DFT results

[LDA] Pb1 S4 Sn3 (R-3m), at 3 GPa: cell volume per atom = 22.7 Å³/atom
[MACE-MPA-0 (machine-learned potential)] InGa2AlO6 (Cm): compression modulus = 141 GPa
[PBEsol] Ag2 C1 Sr2 Te1 (P-6m2): a = 4.419 Å, c-axis length = 8.482 Å, mass per unit volume = 6.143 g/cc, mean NN distance = 2.724 Å
[PET-OMat-S (machine-learned potential)] InGaNSb (R3m): E_f = 0.11 eV atom⁻¹
[r2SCAN] Ag1 I2 In1 (I4/mcm), (110)-plane biaxial strain: -1%: a = 8.406 Å, c-axis length = 7.595 Å, mass per unit volume = 5.899 g/cc, mean NN distance = 3.054 Å, minimum distance from In to its nearest neighbors = 3.600 Å, maximum first-shell bond length around indium = 4.203 Å
[r2SCAN] O3 Sb1 Tl1 (R-3): mass per unit volume = 6.883 g/cc, mean NN distance = 2.108 Å, a = 5.332 Å, average nearest-neighbor distance at the 6-coordinate Tl site = 3.091 Å; vs measured: a = 5.315, c = 21.514 Å (powder, X-ray diffraction)
[LDA] Bi2 Mg2 Sr1 (P-3m1), ε_[11-20] = +2.4%, uniaxial: cell volume per atom = 30.7 Å³/atom
[LDA] cubic PbZrO3: CBM effective mass = 0.26 m_0